DFT results

[r2SCAN+D3(BJ)] NO₅V (P4/nmm): calculated direct gap E_g,dir = 1.757 eV
[PBEsol] Be₅Cd₃S₄Se₄ (P3m1), at 16 GPa: calculated direct gap E_g,dir = 0.271 eV
[DD-r2SCANH] Pb₂HfSnO₆ (lead hafnium tin oxide) (P4/mmm): calculated direct gap E_g,dir = 4.025 eV
[MS0] LiBGeS4 (I-4): calculated direct gap E_g,dir = 3.600 eV
[DD-RSH-CAM] C₂H₆Hg₂O₆Se₂ (C2/c), at 6 GPa: calculated direct gap E_g,dir = 4.292 eV
[HSE06+D3] C6H7FO3 (P1), at 1 GPa: calculated direct gap E_g,dir = 6.873 eV
[r²SCAN] Sr2MgH6 (P-3m1), +1% uniaxial strain along [11-20]: calculated direct gap E_g,dir = 3.662 eV
[GW (G0W0@HSE06)] OII-hafnium dioxide, +2% uniaxial strain along [010], other dimensions held: calculated direct gap E_g,dir = 5.399 eV, median energy of optical transitions = 10.74 eV; vs measured: unstrained HfO2 (phase not stated): smallest direct gap = 5.9 eV
[PBEsol] zirconium titanate (ZrTiO₄) (I4₁md), at 3 GPa: calculated direct gap E_g,dir = 2.536 eV; vs measured: ZrTiO4 (alloy, Pbcn) at ambient pressure: band gap = 3.65 eV (diffuse reflectance at room temperature)
[HSEsol] GeN₈Si₅ (F4̄3m): calculated direct gap E_g,dir = 4.813 eV
[DSH] carbon ditelluride (CTe₂) (Pbcn): calculated direct gap E_g,dir = 2.014 eV
[PBEsol+D3(BJ)] C₁₈H₂₄N₂O₄ (P1̄): calculated direct gap E_g,dir = 1.113 eV
[HSE06] ScGa3Al3N7 (Cm), -1.5% uniaxial strain along [010]: calculated direct gap E_g,dir = 4.096 eV
[CAM-B3LYP] platinum monosulfide (PtS) (P4₂/m), -2% biaxial strain in the (100) plane: calculated direct gap E_g,dir = 4.192 eV; vs measured: unstrained PtS (P42/mmc): optical gap = 0.8 eV (298 K)
[r²SCAN] BePSbSn (Cc): calculated direct gap E_g,dir = 0.537 eV
[MS-PBEl] C7H10O5 (P21): calculated direct gap E_g,dir = 5.106 eV